Simulation summary

Calculations on MgTe (#166) with r2SCAN+D3(BJ) yield a hole conductivity effective mass (directional harmonic mean) of 0.512 m₀, a G<sub>VRH</sub> of 8.93 GPa, an isotropic Young's modulus in the Voigt–Reuss–Hill (VRH) scheme of 23.42 GPa, a second-order elastic constant C<sub>11</sub> of 57.11 GPa and a second-order elastic constant C<sub>12</sub> of 30.70 GPa.

With MS-PBEl, we obtain for ZnSnSSe (P63mc) a theoretical band gap of 0.92 eV.

With HSE, we obtain for cubic double perovskite Sr<sub>2</sub>AlNbO<sub>6</sub> (+0.75% biaxial strain in the (111) plane) a lattice parameter a of 7.799 Å, a theoretical density of 5.478 g/cm^3, a mean NN distance of 2.092 Å, a minimum first-shell distance around O of 1.923 Å, a maximum distance from O to its first-shell neighbors of 1.976 Å and an ε<sub>⊥</sub> (normal to the (111) plane) of -0.404 %. In experiments on unstrained Sr2AlNbO6 (Fm-3m), a = 7.779 Å (295 K, X-ray powder diffraction).

Calculations on PtNO2F6 (Cmmm) (at 6 GPa) with rev-vdW-DF2 yield a magnetization M of 0.10 μB per atom.

With GGA-PBEsol, we obtain for Ni<sub>3</sub>GeS<sub>4</sub> (#7) an E<sub>form</sub> of -0.39 eV atom⁻¹.

With r²SCAN, we obtain for WMnFeGa (#216) a lowest optical-branch frequency at the BZ center (negative for an imaginary mode) of 169.8 cm^-1.

Calculations on Y<sub>2</sub>Se<sub>3</sub> (#164) with LDA+SOC yield a second-order elastic constant C<sub>33</sub> of 75.20 GPa, a second-order elastic constant C<sub>44</sub> of 41.26 GPa, a ν<sub>VRH</sub> of 0.385, a polycrystalline longitudinal sound velocity of 3.966 km s⁻¹, a polycrystalline transverse sound velocity of 1.716 km s⁻¹ and an elastic Debye temperature θ<sub>D</sub> of 197.3 K.

Calculations on Ba3CaRu2O9 (P-3m1) with r²SCAN yield a lattice parameter a of 5.794 Å, a unit-cell parameter c of 7.130 Å, a theoretical density of 6.394 g/cm^3 and a mean NN distance of 2.147 Å.

Calculations on orpiment (As2S3) (P21/c) (-1.2% uniaxial strain along [001]) with MACE-MPA-0+D3(BJ) (machine-learned potential) yield a total energy per atom referenced to zero strain of 0.857 meV per atom and a uniaxial stress (tension positive) of -1.012 GPa.

With MACE-MPA-0 (machine-learned potential), we obtain for Zn<sub>2</sub>GePbAs<sub>4</sub> (#121) a lowest optical-branch frequency at the BZ center (negative for an imaginary mode) of 52.20 cm^-1.

With GGA-PBEsol, we obtain for Ti<sub>4</sub>Mn<sub>3</sub>Pd (#123) (-0.8% uniaxial strain along [110]) a DOS near E<sub>F</sub> (about ±0.2 eV) of 0.701 states/eV per atom, a DOS spin polarization near E<sub>F</sub> of -21.08 %, a largest on-site spin moment of 0.265 Bohr magnetons, a total energy per atom referenced to zero strain of 0.947 meV per atom and a uniaxial stress (tension positive) of -2.320 GPa.

Calculations on Bi6Se5 (C2/m) with GGA-PBEsol yield an average Bi-site bond length (5 nearest neighbors) of 3.057 Å.

With r²SCAN, we obtain for SiGe<sub>2</sub> (#20) a volume of 19.9 Å³/atom.

With r²SCAN, we obtain for Hg<sub>3</sub>Zn<sub>4</sub>Te<sub>7</sub> (#8) a polycrystalline transverse sound velocity of 1.712 km s⁻¹ and an elastic Debye temperature θ<sub>D</sub> of 180.9 K.

With r²SCAN, we obtain for ordered LaGe<sub>0.25</sub>Si<sub>0.75</sub> (#25) (-0.75% biaxial strain in the (001) plane) a lattice parameter a of 3.995 Å, a b-axis length of 4.576 Å, a unit-cell parameter c of 11.35 Å, a theoretical density of 5.705 g/cm^3, a mean NN distance of 2.845 Å and a minimum first-shell distance around La of 3.139 Å.

With GGA-PBEsol, we obtain for Zr8CoNiGa2 (P422) a volume of 18.8 Å³/atom.

Calculations on SbGaSeTe<sub>2</sub> (#160) (at 2 GPa) with LDA yield a volume of 25.3 Å³/atom.

Calculations on FeB-type HfSi with HSE yield a volume of 17.0 Å³/atom. As measured, HfSi (Pnma) has a volume of 16.97 Å³/atom (diffraction).

Calculations on CuGaN<sub>2</sub>Se<sub>6</sub> (#163) with LDA (remark: doubtful: it includes the strain energy of another functional's geometry) yield an E<sub>form</sub> of 0.20 eV atom⁻¹.

With HSE, we obtain for Sn3HfS3Se5 (P3m1) a theoretical E<sub>g</sub>^dir of 1.691 eV and a median photon energy of the optical transitions of 5.330 eV.

With r²SCAN, we obtain for TiVMo<sub>2</sub>O<sub>6</sub> (#146) (+2% uniaxial strain along [0001]) a mean transverse normal strain of -0.930 %.

With r2SCAN-L, we obtain for SnS (P21/m) an electron effective mass of 0.25 m₀. As measured, SnS (orthorhombic, Pnma) has an electron mass of 0.45 m_e (density-of-states).

Calculations on InAl<sub>4</sub>BAs<sub>6</sub> (#8) with MN15 yield a theoretical E<sub>g</sub>^dir of 2.411 eV and a median photon energy of the optical transitions of 6.627 eV.

Calculations on CdB2O4 (I4/m) (-3.6% uniaxial strain along [001], other dimensions held) with DD-RSH-CAM yield a theoretical band gap of 6.13 eV.